First-principles data

Sc3VO4Br4 (Fmm2), at 6 GPa / r²SCAN+D3(BJ)-ATM / cell volume per atom: 17.6 Å3/atom
LuNi4Al (F-43m, cubic) / DFT-PBEsol / cell volume per atom: 12.9 Å3/atom
In3GaAs3Sb (Pm, monoclinic), uniaxial strain ε = +0.75% along [001] / PET-OMat-S (machine-learned potential) / cell volume per atom: 29.9 Å3/atom
NiS (Fm-3m, cubic) / HISS / cell volume per atom: 12.7 Å3/atom; vs experiment: NiS (R3m): volume = 14.02 Å³/atom (diffraction)
rutile-type ZrO2 / DFT-r2SCAN / cell volume per atom: 12.9 Å3/atom; vs experiment: ZrO2 (P21/c): volume = 11.73 Å³/atom (298 K, diffraction)
LaSeF (R-3m, rhombohedral) / SevenNet-0 (machine-learned potential) / cell volume per atom: 25.2 Å3/atom
W4Cu (I4/mmm) / DFT-PBEsol / cell volume per atom: 14.9 Å3/atom
In7As2Sb5 (R3m, rhombohedral), uniaxial strain ε = -0.75% along [11-20] / PET-MAD-S 1.6 (machine-learned potential) / cell volume per atom: 32.9 Å3/atom
HfAuIn (F-43m, cubic), biaxial ε∥ = -1%, (001) plane / MS0 / cell volume per atom: 21.4 Å3/atom
Ga2BP3 (Cmc2_1, orthorhombic), uniaxial strain ε = -1.5% along [010] / DFT-r2SCAN / cell volume per atom: 16.8 Å3/atom
Ba2SrMg (F-43m, cubic) / MACE-MPA-0 (machine-learned potential) / cell volume per atom: 47.5 Å3/atom
Hf2LiIn (P4/mmm, tetragonal) / DFT-PBEsol / cell volume per atom: 19.2 Å3/atom
FeCoPd2P2 (P-4m2, tetragonal) / DFT-PBEsol / cell volume per atom: 12.2 Å3/atom
Br2ICl (C2/m, monoclinic), biaxial ε∥ = -3%, (001) plane / rVV10 (remark: doubtful: it relaxed to a cell whose proportions differ from the given one's by over 8%) / cell volume per atom: 31.8 Å3/atom
AgNiIn2Bi2 (F222) / rev-vdW-DF2 / cell volume per atom: 22.8 Å3/atom
SbTe2 (C2/m, monoclinic) / DFT (LDA) / cell volume per atom: 31.0 Å3/atom